Calculated properties

tetragonal NiU2C2 (space group I4/mmm) | r²SCAN | V/N 14.6 Å3/atom
triclinic TaI3Br (space group P-1) | r²SCAN+rVV10 | V/N 34.9 Å3/atom
hexagonal GaRhZr (space group P-62m) | GGA-PBE | V/N 17.2 Å3/atom
triclinic Cr3FeS6 (space group P-1) | r²SCAN | V/N 18.2 Å3/atom
monoclinic LuS2 (space group P21/c) | GGA-PBE | V/N 19.2 Å3/atom
tetragonal HgLiRbCl4 (space group I-4) | HSEsol | V/N 29.6 Å3/atom
monoclinic N2OBr2 (space group P21) | r²SCAN+rVV10 | V/N 22.6 Å3/atom
hexagonal Ni6Ge2Si (space group P-62m) | r²SCAN | V/N 11.5 Å3/atom
monoclinic Al8Mn3O18 (space group P2/c) | r²SCAN+U | V/N 8.8 Å3/atom
AsHBr2 (space group P21) | r²SCAN+D4 | V/N 24.6 Å3/atom
orthorhombic Al3Ga2Ti2Ge (space group C222) | r²SCAN | V/N 15.5 Å3/atom
tetragonal ZrTl4O4 (space group P42/m) | r²SCAN+rVV10 | V/N 20.1 Å3/atom
orthorhombic TcCrLiO4 (space group Imm2) | r²SCAN | V/N 10.4 Å3/atom
LiCuS (space group F-43m) | r²SCAN | V/N 14.1 Å3/atom
rhombohedral CaZrB2O6 (space group R-3) | GGA-PBE | V/N 11.7 Å3/atom
TaIr (space group Pmma) | GGA-PBE | V/N 16.1 Å3/atom; vs experiment: volume = 15.47 Å³/atom (diffraction)
orthorhombic SnBa2Br3Cl3 (space group P212121) | HSEsol | V/N 29.6 Å3/atom
tetragonal Mg5TbLi (space group I-4m2) | r²SCAN | V/N 23.5 Å3/atom
TiCrGe (space group P-62m), no spin | r²SCAN | V/N 14.1 Å3/atom
orthorhombic HgNaCl3 (space group Pnma) | r²SCAN+rVV10 | V/N 25.2 Å3/atom
trigonal Cs2Ni2As4O11 (space group P3) | r²SCAN+U | V/N 17.2 Å3/atom
rhombohedral InRbO2 (space group R-3m) | r²SCAN+rVV10 | V/N 15.3 Å3/atom
monoclinic Sr2MgB2O6 (space group C2/m) | GGA-PBE | V/N 11.7 Å3/atom; vs experiment: volume = 11.35 Å³/atom (113 K, diffraction)
SrPdB2O5 (space group P1) | r²SCAN | V/N 12.3 Å3/atom